DFT results

| Compound | Space group | Functional | ΔH_f [eV atom⁻¹] | lab value |
|---|---|---|---|---|
| trigonal strontium disilicide | #164 | r²SCAN | -0.42 | SrSi2 (I41/amd): formation enthalpy -120.9 kJ/mol (298 K, Knudsen effusion mass spectrometry and weight loss) |